Calculated properties

With r²SCAN+D3(BJ), we obtain for TiBrClI2 (Cmmm) (superlattice, 1/1 stacking) a hole conductivity effective mass (directional harmonic mean) of 0.958 m_0. With hybrid DFT (HSE06), we obtain for CsNiS2 (R-3m) a calculated VBM–CBM gap of 0.0 eV. Calculations on Li2Au2SeS (Amm2) (superlattice, 1/1 stacking) with hybrid DFT (HSE06) yield a mean separation ⟨d⟩ between sulfur and its 4 closest neighbors of 2.384 Å. With vdW-DF, we obtain for TiIr5 (Cmmm) a calculated VBM–CBM gap of 0.0 eV. Calculations on Co4ZrTiSi4 (P4/mmm) (superlattice, 1/1 stacking) with PET-OMat-S (machine-learned potential) yield a polycrystalline shear modulus in the Voigt-Reuss-Hill approximation of 85.08 GPa, a Young's modulus (Voigt–Reuss–Hill average) of 219.4 GPa, a polycrystalline Poisson's ratio ν (Hill average) of 0.290, a polycrystalline longitudinal sound velocity of 6.851 km s⁻¹, an aggregate shear-wave velocity VS of 3.729 km s⁻¹ and a Debye temperature (elastic) of 523.7 K. Calculations on MgTaPtAu (P4mm) (3 + 3 superlattice) with OFR2 yield a V/N of 16 A^3/atom. With hybrid DFT (HSE06), we obtain for ScAu (Pmma) a V/N of 20 A^3/atom. Experiment gives ScAu (Pm-3m) a volume of 19.14 Å³/atom (diffraction). Calculations on δ-Pd2Al3 with hybrid DFT (HSE06) (remark: doubtful: it includes the strain energy of another functional's geometry) yield a heat of formation of -0.9 eV/atom. Calculations on Mg4ZnHgAs4 (P3m1) (superlattice, 2/2 stacking) with hybrid DFT (HSE06) yield a heat of formation of -0.5 eV/atom. Calculations on an ultrathin sheet of LuOBr (lutetium oxybromide) (bilayer, 0° twist, Br atop O) with DFT (LDA) yield an ionization energy of 7.3 eV. Calculations on Co4PdPtNi6 (P3m1) (superlattice, 1/1 stacking) with EAM (force field) yield a V/N of 12 A^3/atom. With DFT (r2SCAN), we obtain for HfInN2 (P4/nmm) (superlattice, 4/4 stacking) a density of electronic states g(E) within roughly 0.4 eV on either side of the Fermi level of 0.195 states/eV per atom. Calculations on Ni2Cu (P-3m1) with r²SCAN+SOC yield a density of electronic states g(E) within roughly 0.4 eV on either side of the Fermi level of 0.978 states/eV per atom, a maximum local spin moment of 0.630 μ_B and a largest orbital moment magnitude on any atom of 0.045 μ_B. Calculations on an ultrathin sheet of Po2Bi2S (bilayer, 0° twist, Po atop Bi) with HSE12 yield a calculated minimum direct energy gap of 1.079 eV. Calculations on VPdIr2Pt2 (C2/m) (superlattice, 1/1 stacking) with HISS+SOC yield a calculated VBM–CBM gap of 0.0 eV. Calculations on Cs2AgF5 (P4/mmm) with DFT (r2SCAN) yield a heat of formation of -2.2 eV/atom.